CrNiAs (P-62m) by PBEsol → largest spin moment on one atom 2.731 μB [observed: ordered moment = 1.25 μB (powder, for Cr, neutron diffraction)]
LiVAsO5 (Pnma), +0.75% uniaxial strain along [100] by PBE → largest spin moment on one atom 0.957 μB, energy relative to the unstrained cell 0.025 meV/atom, uniaxial stress, positive in tension 0.346 GPa
MoLa₂MgO₆ (R3̄) by HSEsol → largest spin moment on one atom 1.598 μB
BaCo2AsPO8 (R3), -1% biaxial strain in the (0001) plane by LDA → largest spin moment on one atom 2.550 μB
NiCu₃Mn₂O₆ (C2/m) by r2SCAN → largest spin moment on one atom 3.580 μB
CrLiPBr (P3m1), biaxially strained by +4.5% in the (0001) plane by HSE06 → largest spin moment on one atom 3.338 μB
K2Ni6O7 (P42/mnm) by PBE+U → largest spin moment on one atom 1.780 μB
VBa₂O₃F (P4/nmm) by r2SCAN → largest spin moment on one atom 1.850 μB
TiMo2ReS8 (P3m1) by PBEsol → largest spin moment on one atom 0.263 μB
Bi₂NiO₄ (P4₂/mbc) by PBE+U → largest spin moment on one atom 1.780 μB
VCuI2F (P2/m), on the lattice of VCuBr2F by r2SCAN → largest spin moment on one atom 2.591 μB
Co₂₂B₆Sb (Fm3̄m) by PBE → largest spin moment on one atom 1.950 μB